Calculated properties

At the r2SCAN+rVV10 level, the reaction PH3(g) → PH2* + H* (dissociative adsorption) at the two atoms of one dimer (bare Ge and bare Ge) on clean Si(001)-2×1, with its top three layers of Ge (2.36 nm² cell) (remark: this method missed its lab check on barriers) shows an activation barrier (from the adsorbed state) of 0.95 eV, a transition-state energy (relative to the separated reactants) of -0.12 eV and a reverse barrier of 1.42 eV.
At the LDA on rescaled PBEsol geometries level, the (221) Cu surface in No. 225 (vicinal to (111), no surface reconstruction) (remark: not checked against measurements) shows a work function of 4.90 eV. Experiment gives Cu (fcc, Fm-3m) a work function of 4.44 eV (He I UPS).
At the HSE06 level, Y_In in InAs (indium arsenide) (chemical potentials referenced to the elemental phases) (remark: a hybrid suits this metal reservoir poorly; not checked against measurements) shows a formation energy with Fermi level in mid gap of -1.22 eV, a most stable charge with Fermi level in mid gap of 0.00 e and a formation energy with Fermi level at valence band top (charge 0) of -1.22 eV.
According to optB88-vdW//rev-vdW-DF2, BN* on Si-terminated NbSi2(10-12) (remark: the same calculation in rev-vdW-DF2 missed its lab check) has a formation energy (against BH3(g), NH3(g) and H2(g)) of -1.41 eV.
At the PBEsol level, CaZrO3 in its perovskite form ((001) film at +3% biaxial strain, space group Cc, pseudocubic axes a ≤ b, single domain at 0 K and fixed strain) (remark: not checked against measurements) shows a permittivity between fields of ±1 MV/cm (normal to the film) of 21.9, a polarization induced by 1 MV/cm (normal to the film, in the stiffer sense) of 1.85 μC/cm² and an energy density stored at 1 MV/cm (normal to the film, in the stiffer sense) of 0.93 J/cm³.
According to r2SCAN-D4//PBE0-D3(BJ), the gas-phase reaction In(OtBu)3 + HF → InF(OtBu)2 + tBuOH (remark: not checked against measurements) has a reaction enthalpy at 298 K of -26.5 kJ/mol.
According to r2SCAN, La_Ta in ferroelectric LiO3Ta has a distance from the La atom to its nearest neighbour, O (charge +4) of 2.22 Å, a displacement of the La atom from the lattice site (charge +4) of 0.44 Å, a distance from the La atom to its nearest neighbour, O (charge +2) of 2.19 Å, a displacement of the La atom from the lattice site (charge +2) of 0.37 Å, a distance from the La atom to its nearest neighbour, O (charge -1) of 2.22 Å and a displacement of the La atom from the lattice site (charge -1) of 0.25 Å.
According to ωB97M-V//ωB97X-D3(BJ), dissociative electron ionisation of isolated Ir(SiH3)(CO)3 (products: Ir(SiH3)(CO)2, CO⁺, 2 e⁻) (remark: not checked against measurements) has a thermochemical threshold energy at 0 K of 15.95 eV.
At the LC-ωPBE-D3(BJ)/SMD//B3LYP-D4 level, the aqueous cleavage of the Si-O bond of Si(OSiH3)F2-OSiH3 (a cluster model of SiO2) by HCl (3 further explicit waters, etchant at 1 mol/L, its parts already together, associative path) (remark: this method missed its lab check; the change with temperature is unreliable) shows a log10 of the Eyring rate per bond in s⁻¹ (80 °C, 1 mol/L of preassociated etchant) of -2.4.
At the r2SCAN level, a Ga atom (bonded to 4 O; to 5 O without the defect; 2.38 Å from the defect) at an O vacancy (charge +2; the missing O was bonded to 3 Ga; nearest metals Ga at 2.4 Å, Ga at 2.4 Å, Ga at 3.0 Å, Ga at 3.2 Å and Ga at 3.5 Å) in Ga2O3 with an amorphous structure (remark: such values missed their lab check; a learned potential made the glass; includes a lasting rearrangement of the glass; the sign means little, as η is near 1) shows a quadrupole coupling C_Q of ⁷¹Ga of 22.0 MHz and a field-gradient asymmetry η of 0.96.
According to TASK on r2SCAN geometries, Ge-doped InGaZnO4 (R3m, 11.1% of In sites substituted, 1.4×10²¹ cm⁻³) (Ga and Zn on separate crystal planes, periodically arranged neutral dopants, cell fixed to the undoped r2SCAN one, spin-orbit interaction omitted) (remark: the same calculation in HSE06 missed its lab check) has an optical effective mass along c (undoped host with as many electrons in rigid bands) of 0.557 m_e and an optical effective mass perpendicular to c (undoped host with as many electrons in rigid bands) of 0.444 m_e.
According to transition-state theory on optB88-vdW//r2SCAN+rVV10, the reaction [C6H17N2Si]* + Ru(EtCp)2 → EtCp* + [C6H17N2Si]Ru(EtCp)* (Ru(EtCp)2 = bis(ethylcyclopentadienyl)ruthenium) at a full inhibitor layer of bis(dimethylamino)dimethylsilane (bound by SiMe2(NMe2)2 → SiC6H17N2* + ½ H2; 2.0 per nm²) on clean Mo(110) (lateral cell area 1.54 nm², under 10 Pa of gas) (remark: not checked against measurements; from a constrained structure, not a true saddle; with estimated vibrations) has a log10 of the rate constant of the reaction from the adsorbed state in s⁻¹ (250 °C) of -36.1.
According to optB86b-vdW on r2SCAN geometries, vacancy-assisted Cu migration in ZrC (zirconium carbide) in No. 225 (on the C sublattice, in a pair with one C vacancy) (remark: not checked against measurements; activation energies built on it missed their lab check) has a migration barrier (in all three dimensions) of 3.05 eV and a top of the highest hop in which the guest moves (above the lowest guest-vacancy pair) of 1.63 eV.
According to r2SCAN ΔSCF on r2SCAN+rVV10 geometries, a Si atom (in Cl5Si2; bonded to 2 Cl and Si, and to O of the surface) of reacted Si2Cl6 (split into Cl5Si2 (on O) and Cl (with no bond to the surface)) on OH-terminated amorphous HfO2 (6.7 OH nm⁻²) (surface concentration Γ = 0.84 nm⁻²) (remark: not checked against measurements; one small patch, and a learned potential made the glass; other products may be lower) has a core-level Si 2p3/2 binding-energy shift (relative to Si bonded to 3 Cl and Si in gaseous Si2Cl6) of -2.30 eV, an initial-state part of the Si 2p3/2 shift (relative to Si bonded to 3 Cl and Si in gaseous Si2Cl6) of -1.41 eV and a final-state (screening) part of the Si 2p3/2 shift (relative to Si bonded to 3 Cl and Si in gaseous Si2Cl6) of -0.89 eV.
According to r2SCAN + spin-orbit coupling, Hf5Sn4 intermetallic in No. 193 (at the r2SCAN equilibrium geometry) has a mean Fermi velocity of 4.12 ×10⁵ m/s.
According to r2SCAN ΔSCF, an O atom (bonded to 3 W at 2.06 to 2.23 Å and 1 Hf at 2.06 Å; 1.2 Å outside the electrode's outer plane) in a stack of monoclinic HfO2(010) film with W(110) top and bottom electrodes and 5.6 × 10¹⁴ cm⁻² of extra oxygen (remark: atoms' shifts narrowly missed their lab check; one small model of the interface; the shift's zero is unsure by a few tenths of an eV) has a core-level O 1s binding-energy shift (relative to the mean line 3 to 5.5 Å from the metal in the monoclinic HfO2(010)) of 0.31 eV.
At the r2SCAN-D4//PBE0-D3(BJ) level, the gas-phase reaction BH3(NHMe2) → BH3 + HNMe2 (remark: this method missed its lab check) shows a bond dissociation enthalpy at 298 K of 159.3 kJ/mol.
According to PBE0-D3(BJ)//ωB97X-D3(BJ), the dissociative attachment of a free electron to RuH2F2 (gas phase, products RuH2F⁻ and F) (remark: not checked against measurements) has a thermochemical threshold energy at 0 K of 2.79 eV.
According to ωB97M-V/SMD//B3LYP-D4 with no outer waters and a literature proton hydration energy, the solution-phase equilibrium [BF3(OH)]⁻ ⇄ [BOF3]²⁻ + H⁺ (solvent: water) (remark: this method missed its lab check; the method's mean absolute error on like measurements is 4.1 log units) has a pKa at 25 °C of 26.2 and a standard Gibbs energy of reaction at 25 °C of 149.5 kJ/mol.
According to r2SCAN ΔSCF on r2SCAN+rVV10 geometries, a Cl atom (bonded to In) of intact adsorbed InCl3 on bare a-InGaZnO4 surface (surface concentration Γ = 0.86 nm⁻²) (remark: its lab check passed, but had no case like this; one small patch, and a learned potential made the glass) has a core-level Cl 2p3/2 binding energy (from the vacuum level of the adsorbate-free surface, calibrated to one measured line) of 204.17 eV.
At the r2SCAN level, a vacancy of O in bixbyite In2O3 in Ia-3 (net spin 0 μB at charge +2 and 1 μB at charge +1) (remark: one charge would lose its carrier to a band; such values missed their lab check) shows a relaxation energy (charge +2, from the geometry of charge +1) of 0.43 eV, a Huang Rhys factor (charge +2, from the geometry of charge +1) of 12, an effective phonon energy (charge +2, along the +2/+1 configuration coordinate) of 23 meV and an effective phonon energy (charge +1, along the +2/+1 configuration coordinate) of 13 meV.
At the PBEsol on r2SCAN geometries level, interstitial H (1.7 Å into the monoclinic HfO2(010) from the electrode's outer plane; nearest its centre are H at 0.0 Å, Ti at 1.8 Å and Hf at 2.1 Å) in a stack of monoclinic HfO2(010) slab contacted on both sides by TiN(001) (remark: atoms' shifts narrowly missed their lab check; one small model of the interface; the stack has a lower, rebuilt form; includes a wider rearrangement of the stack; atoms move off their sites) shows an initial-state Ti 2p binding-energy shift caused by the defect (one atom 3.3 Å from the defect's centre) of 0.07 eV, an initial-state O 1s binding-energy shift caused by the defect (one atom 3.4 Å from the defect's centre) of -0.16 eV, an initial-state Ti 2p binding-energy shift caused by the defect (one atom 3.4 Å from the defect's centre) of 0.04 eV and an initial-state O 1s binding-energy shift caused by the defect (one atom 3.5 Å from the defect's centre) of -0.55 eV.
According to optB86b-vdW on r2SCAN geometries, Mg on Ni's site in NiAl in Pm-3m (rich limits set by the pure elements or spontaneous vacancies, ignoring other compounds) (remark: not checked against measurements) has a solution energy (Ni-rich, Mg from bulk Mg) of 2.08 eV and a solution energy (Al-rich, Mg from bulk Mg) of 1.02 eV.
According to RPBE//rev-vdW-DF2, MoOBr3* → MoBr3* + O* on the Mo/Si-terminated (110) surface of tetragonal MoSi2 (remark: this method puts whole depositions too far uphill) has a reaction energy (each species adsorbed separately) of 0.29 eV.
At the r2SCAN level, Cu_Si in α-quartz O2Si (lowest formation energy configuration for each q) (remark: not checked against measurements) shows a relaxation volume (charge 0) of 2.7 Å³.
According to LAK on r2SCAN geometries, an In atom (neighbours O at 2.04, 2.06, 2.07 and 2.07 Å; nearest metal Ga at 3.27 Å; 5.02 Å from the defect) at an O vacancy (charge +1; the missing O was bonded to 1 In, 1 Ga and 1 Zn; nearest metals Ga at 1.9 Å, Zn at 2.5 Å, In at 2.6 Å, In at 3.1 Å and Ga at 3.4 Å) in amorphous mixed oxide of indium, gallium and zinc in the atomic proportions 3:2:1 (remark: not checked against measurements; a learned potential made the glass; it may ionize in a larger cell; the isotropic part lacks core polarization; this form is never the stable one in HSE06) has an isotropic ¹¹⁵In hyperfine coupling of 155 MHz, a principal ¹¹⁵In hyperfine value (smallest in size) of 151 MHz, a principal ¹¹⁵In hyperfine value (middle in size) of 151 MHz and a principal ¹¹⁵In hyperfine value (largest in size) of 162 MHz.
At the transition-state theory on r2SCAN+rVV10 (no better than guessing on published processes) level, the initial uptake of BCl3 with no inhibitor on bare Si(100), with buckled dimers (p(2×2)) versus methylated amorphous SiO2 (a model of SiOCH), with 2.8 Si-CH3 and 1.4 OH per nm² (at 10 Pa precursor) (remark: this method missed its lab check on sticking probabilities; first steps on ideal surfaces, not a film's selectivity; one patch of a glass that a learned potential made; the limits are for a further step that takes 1 s or no time; the slab may have a lower form; this approach missed its lab check on selectivity; uptake on bare Si may be too high) shows a lower limit of log10 of the uptake rate on bare Si over that on SiOCH (500 °C) of 3.3, a lower limit of log10 of the uptake rate on bare Si over that on SiOCH (600 °C) of 1.5, a upper limit of log10 of the uptake rate on bare Si over that on SiOCH (500 °C) of 4.7 and a upper limit of log10 of the uptake rate on bare Si over that on SiOCH (600 °C) of 4.5.
At the PBEsol on HSE06 geometries level, As_Al in α-Al2O3 in No. 167 (q = +1, S = 1/2, approximately C3 symmetry) (remark: this charge is never the stable one) shows a net spin on all the Al atoms of 0.02 electrons, a net spin on all the As atoms of 0.28 electrons and a net spin on all the O atoms of 0.70 electrons.
At the ωB97M-V/C-PCM//B3LYP-D4 level, the aqueous cleavage of the Zn-O bond of Zn(OH)(H2O)2-OZn(OH)(H2O)2 (a cluster model of an oxide of In, Ga, Zn or Sn, such as IGZO or ITO) by HF2⁻ (3 further explicit waters, etchant at 1 mol/L, a path on which the metal first binds the new group) (remark: this method missed its lab check; the change with temperature is unreliable; the metal has fewer neighbors than in many solids, so may react far more easily than its film; the metal may hold too few waters; ωB97M-V's barriers on metals are below measured ones; forms with a further bridge, which can be much lower, were left out) shows a log10 of the Eyring rate per bond in s⁻¹ (80 °C, 1 mol/L of etchant) of 6.5.
At the PBEsol ΔSCF on r2SCAN+rVV10 geometries level, a Cl atom (in C3H7Cl2Si; bonded to Si; one of 2 alike) of the adsorbed product of the step N-H* + Si(nPr)Cl3 → N-Si(nPr)Cl2* + HCl on β-Si3N4 (0001) facet functionalized with NH2 at 6.0/nm² and NH at 6.0/nm² (surface concentration Γ = 0.67 nm⁻²) (remark: its lab check passed, but had no case like this; the product may have lower forms) shows a core-level Cl 2p3/2 binding energy (from the vacuum level of the adsorbate-free surface, calibrated to one measured line) of 203.94 eV.
According to r2SCAN, an In atom (bonded to 6 O at 2.07 to 2.35 Å) in amorphous mixed oxide of indium, gallium and zinc in the atomic proportions 4:2:3 (quenched, defect-free, sample ID 1) (remark: such values missed their lab check, which had only other elements; a learned potential made the glass) has a quadrupole coupling C_Q of ¹¹⁵In of -289 MHz and a field-gradient asymmetry η of 0.17.
At the r2SCAN level, N on Ge's site next to Si on Ge's site in diamond-cubic Ge in Fd-3m (at the measured lattice, charge -1, atom: Si with 1 N at 1.77 Å and 3 Ge at 2.40 to 2.50 Å, part of the defect) shows a Bader charge of Si (ground state) of 1.10 e.